Q: What does r2SCANh give for AlLaO₃ (P6₃/mmc, no. 194)?
A: The calculated bandgap is 4.87 eV.
When AlLaO3 (perovskite, R-3c) is measured, the band gap is 5.6 eV.

Task: estimate the evGW@r2SCAN result for K5CuO4 (C2/m).
Answer: calculated smallest direct gap 3.274 eV

Q: What does r²SCAN give for Na2YAgI2Br4 (P1)?
A: The direction-averaged optical dielectric constant is 3.428 and the static refractive index n(0) averaged over directions is 1.851.

Q: What does PBEsol give for Ba₂SeH₂ (P-3m1, no. 164)?
A: The volume per atom is 26.3 Å3/atom.

Task: estimate the HSE06 result for AgInTe2 (I-42d) (at 2 GPa).
Answer: calculated bandgap 1.09 eV
Experimentally, AgInTe2 (chalcopyrite, I-42d) at ambient pressure has a band gap of 0.95 eV (thermal gap at 0 K).

Q: What does PBEsol give for NbAlO₄ (Pnc2, no. 30) (under uniaxial strain of +0.8% in the [100] direction)?
A: The strain energy is 0.614 meV per atom and the uniaxial stress (tension positive) is 2.451 GPa.

Task: estimate the Tersoff (force field) result for SiC (P3m1, no. 156) (under biaxial strain of -1.5% in the (11-20) plane).
Answer: volume per atom 9.8 Å3/atom
When unstrained SiC (R3m) is measured, the volume is 10.35 Å³/atom (diffraction).

Q: What does DSH give for TaLiN₂ (I-42d, no. 122)?
A: The calculated bandgap is 3.51 eV.

Task: estimate the PET-OMAD-S (machine-learned potential) result for LaTeF (P-6m2, no. 187).
Answer: single-crystal elastic constant C44 44.06 GPa, νH 0.232, polycrystalline P-wave velocity 3.571 km s⁻¹, transverse elastic wave velocity in the polycrystal 2.110 km s⁻¹ and Debye temperature derived from elastic moduli 242.8 K

Q: What does PBE0 give for Na₂GeBr₂Cl₂ (Cmmm, no. 65) (under uniaxial strain of +3% in the [010] direction)?
A: The calculated bandgap is 4.37 eV.

Q: What does rVV10 give for Ge₆SSeTe₄ (P3m1, no. 156)?
A: The electron band mass is 0.26 m_0.

Q: What does PBEsol give for TaLuO₄ (C2/m, no. 12)?
A: The electron band mass is 1.01 m_0.

Task: estimate the r²SCAN result for PbH₂CdO₂Cl₂ (P3m1, no. 156).
Answer: ΔHf -1.24 eV/atom

Q: What does PBEsol give for theta-Al₂O₃ (under uniaxial strain of -1.5% in the [010] direction)?
A: The static dielectric constant is 8.7.
In experiments on unstrained Al2O3 (alumina), the static permittivity is 9.9 (ceramic).

Q: What does HSE06 give for Sn₂Cd₂As₂PSb (C2, no. 5)?
A: The ΔHf is -0.16 eV/atom.

Q: What does LDA give for RbCd5 (P6/mmm) (on the lattice of RbAu5)?
A: The density of states within about 0.2 eV of the Fermi energy is 0.438 states/eV per atom.

Task: estimate the r2SCAN+rVV10 result for MnMg₃O₄ (Pm-3m, no. 221).
Answer: volume per atom 9.7 Å3/atom

Task: estimate the PET-OMAD-S (machine-learned potential) result for Mg₂BaO₃ (Immm, no. 71) (at 8 GPa).
Answer: direction-averaged lattice contribution to the thermal conductivity at 300 K 11.77 W/(m·K) and average κL at 300 K (isotopically pure) 12.04 W/(m·K)

Task: estimate the r2SCAN+D3(BJ) result for V₂Sr₂O₇ (C2/m, no. 12).
Answer: orientationally averaged effective hole mass (harmonic average) 2.884 m_0

Q: What does r²SCAN give for AlBP2 (R3m) (-1% uniaxial strain along [0001])?
A: The volume per atom is 15.9 Å3/atom.

Q: What does r²SCAN give for AlGe₃C₃N (Pm, no. 6)?
A: The electron band mass is 0.40 m_0.

Task: estimate the HSE06 result for Ni4InSn7 (P-43m).
Answer: bulk modulus B 92 GPa

Task: estimate the LDA result for GaZn₂LaGe (Imm2, no. 44).
Answer: density of states within about 0.2 eV of the Fermi energy 0.265 states/eV per atom

Task: estimate the r²SCAN result for Sn₂Si₅C (Cmm2, no. 35).
Answer: unit cell dimension a 7.620 Å, b lattice parameter 7.761 Å, lattice constant c 5.512 Å, theoretical density 3.972 g/cm^3 and mean nearest-neighbour distance 2.215 Å

Task: estimate the PBEsol result for FeMnLa₂O₆ (R-3, no. 148) (remark: doubtful: the cell is unstable against strain in DFT).
Answer: single-crystal elastic constant C11 240.4 GPa, single-crystal elastic constant C12 194.6 GPa, single-crystal elastic constant C13 137.0 GPa, single-crystal elastic constant C33 293.1 GPa and single-crystal elastic constant C44 41.13 GPa

Task: estimate the HSE06 result for In₂Sc₂YN₅ (I4/mmm, no. 139).
Answer: calculated bandgap 1.66 eV

Q: What does LDA give for SbRh₃ (Pm-3m, no. 221) (under biaxial strain of +1.2% in the (001) plane)?
A: The volume per atom is 14.9 Å3/atom.

Task: estimate the r²SCAN result for NaZr2N3 (P-3m1).
Answer: highest phonon frequency at q = 0 for the cell used in the calculation 666.8 cm-1

Task: estimate the HISS result for FeAsO₄ (I4₁md, no. 109) (remark: doubtful: the run may have ended in a false, metastable or unconverged electronic or spin state).
Answer: volume per atom 8.8 Å3/atom
Measurements on FeAsO4 (P21/c) find a volume of 12.36 Å³/atom (diffraction).

Q: What does MS-B86bl give for h-Al₂Ti?
A: The density of states within about 0.2 eV of the Fermi energy is 0.425 states/eV per atom.

Task: estimate the PBEsol result for TiZnN₂ (I-42d, no. 122) (shear strain of +2.25% between the [001] and [100] directions).
Answer: strain energy 1.500 meV per atom and shear component of the stress tensor 1.812 GPa

Task: estimate the PET-MAD-S 1.6 (machine-learned potential) result for LuTiN2 (R-3m).
Answer: arithmetic mean of the Voigt and Reuss shear moduli 165.9 GPa, Young's modulus E in the Hill approximation 395.2 GPa, single-crystal elastic constant C11 420.9 GPa, single-crystal elastic constant C12 103.1 GPa, single-crystal elastic constant C13 108.0 GPa and single-crystal elastic constant C33 438.8 GPa